DFT results

According to PBE, ordered Mg$_{0.5}$Cd$_{0.5}$Te (space group I$\bar{4}$2d) has an atomic volume of 35.3 Å3/atom.

According to r2SCAN+U, Li$_4$V$_3$O$_8$ (space group R$\bar{3}$m) has an atomic volume of 9.0 Å3/atom.

At the PBE level, scotlandite (lead sulphite) shows an atomic volume of 15.5 Å3/atom. Experiment gives PbSO3 (P21/m) a volume of 14.77 Å³/atom (diffraction).

At the r2SCAN level, RaAu2Si2 (space group I4/mmm) shows an atomic volume of 22.3 Å3/atom.

At the HSE06 level, CoCrO(AsO$_4$) (space group C2/c) shows an atomic volume of 11.6 Å3/atom.

According to PBE, Cs$_2$CrBr$_2$Cl$_2$ (space group Cmce) has an atomic volume of 36.0 Å3/atom.

According to r2SCAN, lithium calcium germanate (space group I$\bar{4}$2m) has an atomic volume of 10.8 Å3/atom. In experiments on Li2CaGeO4 (I-42m), the volume is 10.89 Å³/atom (diffraction).

According to r2SCAN, sodium lanthanum oxide (space group R$\bar{3}$m) has an atomic volume of 16.1 Å3/atom.